| Compound | Symmetry | Case | Method | Volume [Å³/atom] | measured |
|---|---|---|---|---|---|
| Ge6SSe2Te3 | C2/m | - | PET-OMat-S (machine-learned potential) | 24 | - |
| rhombohedral ordered Ga0.2Al0.8Sb | R3m, #160 | -0.75% (0001) biaxial strain | DFT (PBE) | 30 | - |
| orthorhombic NbWMoSi6 | Fmm2, #42 | - | DFT (PBEsol) | 14 | - |
| GeAs2S2Te2 | Cm | - | MACE-MPA-0 (machine-learned potential) | 29 | - |
| calcite-type indium(III) borate | - | - | DFT (PBE) | 11 | volume = 10.36 Å³/atom (296 K, diffraction) |
| rhombohedral ordered In0.4Ga0.6P0.2Sb0.8 | R3m, #160 | -3% (10-10) biaxial strain | WC | 29 | - |
| wurtzite zinc(II) sulfide | P63mc, #186 | starting prototype: wurtzite | DFT-LDA | 18 | volume = 19.81 Å³/atom (diffraction) |
| monoclinic MgInTe2I | P2/m, #10 | - | DFT (PBEsol) | 32 | - |